First-principles data

compound	symmetry	case	measured	functional	remark	volume [A^3/atom]
Hf2TaPtS8	No. 156	-	-	vdW-DF-C09	-	20
CrTi2NbN4	Cm	spins 120° spiral	-	DFT-r2SCAN	-	10
Be2CdZnSe4	No. 121	-	-	vdW-DF2	-	23
Cs3RbK2P2	No. 156	-	-	DFT-PBEsol	-	39
W3MoSe6Te2	No. 25	-	-	rev-vdW-DF2	-	22
B2Al5P7	R3m	at 2 GPa	-	DFT-r2SCAN	-	18
CdHg2Se3	No. 22	-	-	PET-OMAD-S (machine-learned potential)	doubtful: it relaxed to a cell whose proportions differ from the given one's by over 8%	22
O3-type sodium ferrite	-	-	NaFeO2 (Pna21): volume 13.60 Å³/atom (diffraction)	CHGNet 0.3.0 (machine-learned potential)	not the ground state	11
CaCuO2	No. 11	pressure: 4 GPa	-	DFT-HSE06	-	12
YPd5Al4	No. 123	+1.5% axial strain in the [100] direction	-	r2SCAN+SOC	-	16
Ir3Co4	No. 160	-2% axial strain in the [1-100] direction	-	DFT-PBEsol	-	12
Sr6As3P	No. 8	-	-	PET-OMAD-S (machine-learned potential)	-	31
Ba2ScBiN6	P4/mmm	-	-	DFT-r2SCAN	-	16
NiAuAg3In	No. 187	-	-	TM	-	17
HfMo2Se4Te2	No. 8	-	-	rVV10	-	24
bismuth(III) telluride	No. 166	-	volume 33.95 Å³/atom (diffraction)	DFT-r2SCAN	-	34
VCo3	P63/mmc	+1.5% biaxial strain in the (0001) plane	unstrained VCo3 (P6/mmm): volume 11.21 Å³/atom (diffraction)	MEAM (force field)	-	11
Rh4CuAl3	R-3m	+0.5% uniaxial strain along [1-100]	-	PET-MAD-S 1.6 (machine-learned potential)	-	13
TiCr5Ga2	No. 115	+3% axial strain in the [100] direction	-	DFT-r2SCAN	-	13
TaNbCo4Al2	No. 123	-	-	DFT-PBEsol	-	13
Zn8S5Se2Te	No. 156	(0001) biaxial strain, ε = +1.5%	-	DFT-r2SCAN	-	22
CoNi7Si2Ge2	No. 6	pressure: 5 GPa	-	DFT-r2SCAN	-	11
PdPt5B2	No. 71	-	-	DFT-HSE06	-	13
Mn6FeGaO2	Fm-3m	-	-	DFT-r2SCAN	-	13